1. bismuth niobate in No. 65: MACE-MPA-0 (machine-learned potential) lowest optical-branch frequency at the BZ center (negative for an imaginary mode) -175.1 cm⁻¹
2. Al2 Ba1 O6 Zr1 in No. 155: SevenNet-0 (machine-learned potential) lowest optical-branch frequency at the BZ center (negative for an imaginary mode) -227.8 cm⁻¹
3. WS2 in P63/mmc, +1% uniaxial strain along [11-20]: GFN1-xTB (tight binding) lowest optical-branch frequency at the BZ center (negative for an imaginary mode) 22.52 cm⁻¹
4. In1 N6 Sc5 in No. 10, +2% [010] uniaxial strain, lateral dimensions fixed: MACE-MPA-0 (machine-learned potential) lowest optical-branch frequency at the BZ center (negative for an imaginary mode) 112.9 cm⁻¹
5. Al3 As2 Sb1 in No. 119: DFT (PBEsol) lowest optical-branch frequency at the BZ center (negative for an imaginary mode) 67.29 cm⁻¹
6. ZnO in P42/mnm, +2% biaxial strain in the (001) plane: DFT (PBEsol) (remark: doubtful) lowest optical-branch frequency at the BZ center (negative for an imaginary mode) 59.00 cm⁻¹, one-third of the trace of the high-frequency dielectric tensor 5.551, static refractive index n(0) averaged over directions 2.356 [measured: unstrained ZnO (P63mc): electronic permittivity = 3.7 (optical frequencies), refractive index = 2.02 (average, white pigment)]
7. AgO in P42/mmc: DFT (PBEsol) lowest optical-branch frequency at the BZ center (negative for an imaginary mode) 118.8 cm⁻¹
8. Hf1 N2 V1 in No. 187: PET-OMAD-S (machine-learned potential) lowest optical-branch frequency at the BZ center (negative for an imaginary mode) 168.9 cm⁻¹
9. AlB2-type titanium diboride in No. 191, under +2.25% shear between [0001] and [1-100]: DFT (PBE) lowest optical-branch frequency at the BZ center (negative for an imaginary mode) 489.7 cm⁻¹
10. S1 Se2 Sn3 in No. 164: CHGNet 0.3.0 (machine-learned potential) lowest optical-branch frequency at the BZ center (negative for an imaginary mode) 28.44 cm⁻¹
11. ordered Mg₀.₅Zn₀.₅O in No. 160, biaxially strained by +1.5% in the (0001) plane: rigid-ion Morse (force field) lowest optical-branch frequency at the BZ center (negative for an imaginary mode) 119.8 cm⁻¹
12. fluorite-type strontium fluoride: DFT (PBE) lowest optical-branch frequency at the BZ center (negative for an imaginary mode) 195.2 cm⁻¹, one-third of the trace of the high-frequency dielectric tensor 2.215, static refractive index n(0) averaged over directions 1.488, refractive index difference ne − no 0.000 [measured: electronic permittivity = 2.07 (on a single crystal), refractive index = 1.44 (nominal over transparency range)]
13. As1 Cl1 Cu1 P1 in No. 156: PBE+D3(BJ) lowest optical-branch frequency at the BZ center (negative for an imaginary mode) 49.95 cm⁻¹
14. HfTiGe2Si2 in F222: MACE-MPA-0 (machine-learned potential) lowest optical-branch frequency at the BZ center (negative for an imaginary mode) 99.58 cm⁻¹
15. GaB4N3As2 in Cm: PET-OMAD-S+D3(BJ) (machine-learned potential) lowest optical-branch frequency at the BZ center (negative for an imaginary mode) -118.9 cm⁻¹
16. Fe1 Nb1 O6 Pb2 in No. 25: PET-OMat-S (machine-learned potential) lowest optical-branch frequency at the BZ center (negative for an imaginary mode) 35.36 cm⁻¹